Computed values

| Formula | Symmetry | System | experiment | Method | Remark | Result |
|---|---|---|---|---|---|---|
| NaInGeS4 | P63 | at 4 GPa | - | DFT (PBE) | - | V/N 26 Å³/atom |
| GaTe (gallium telluride) | - | 2D sheet | - | SevenNet-l3i5 (machine-learned potential) | - | average two-dimensional elastic modulus E_2D 39.67 N/m |
| rocksalt vanadium nitride | Fm-3m | - | volume 8.77 Å³/atom (diffraction) | PET-OMat-S (machine-learned potential) | - | V/N 9 Å³/atom |
| AlB7N8 | Imm2 | - | - | SCAN | - | computed direct band gap 3.134 eV |
| TiIrRu2Si4 (titanium iridium ruthenium silicide) | Pm | - | - | SevenNet-l3i5 (machine-learned potential) | - | bulk modulus K 193 GPa |
| WMoS4 | P-6m2 | +2.4% uniaxial strain along [11-20] | - | PET-OMAD-S+D3(BJ) (machine-learned potential) | - | strain energy E_s 6.434 meV per atom; σ (uniaxial, tension positive) 5.282 GPa |
| Al4P2AsSb | Cm | - | - | MACE-MPA-0 (machine-learned potential) | - | V/N 23 Å³/atom |
| fcc indium | - | - | In (A6, I4/mmm): shear modulus 3.68 GPa; In (face-centred tetragonal, I4/mmm): Young's modulus 10.8 GPa | DFT (PBE) | - | electronic density of states near the Fermi level (within about 0.2 eV) 0.485 states/eV per atom; Fermi-surface average of v_F 13.65 10⁵ m/s; Voigt–Reuss–Hill shear modulus 3.05 GPa; E_VRH 8.89 GPa; C11 35.60 GPa; C12 34.65 GPa |
| CoAl (cobalt aluminide) | P2_13 | +1.2% biaxial strain in the (111) plane | - | DFT (PBEsol) | - | V/N 12 Å³/atom |
| Ba3Al2SnO8 (barium aluminum tin oxide) | Cm | - | - | rigid-ion Morse (force field) | - | V/N 14 Å³/atom |
| AuFeO2 | C2/m | - | - | DFT (PBEsol) | - | density ρ 10.04 g/cm³; average nearest-neighbor distance 1.995 Å; length of lattice vector a 5.284 Å; lattice constant b 2.902 Å; lattice constant c 6.404 Å; angle between the a and c axes of the conventional cell 106.5 degrees |
| ordered NiGa0.5Al0.5 | Fm-3m | - | - | PET-OMat-S (machine-learned potential) | - | formation enthalpy -0.5 eV per atom |
| WSe3 | P4/nmm | - | - | revPBE | doubtful | electronic density of states near the Fermi level (within about 0.2 eV) 0.305 states/eV per atom |
| GaAl2As3 (gallium aluminum arsenide) | P3m1 | +2.4% biaxial strain in the (0001) plane, other dimensions held | - | DFT (PBEsol) | - | strain energy E_s 13.79 meV per atom; direction-averaged in-plane stress σ_ip (positive for tension) 3.835 GPa |
| Ga6AlN3As4 | R3m | +1% biaxial strain in the (0001) plane | - | SevenNet-l3i5+D3(BJ) (machine-learned potential) | - | V/N 18 Å³/atom |
| C14 ZrMn2 | P63/mmc | - | - | LAK | doubtful | net magnetization 0.9 Bohr magnetons per atom |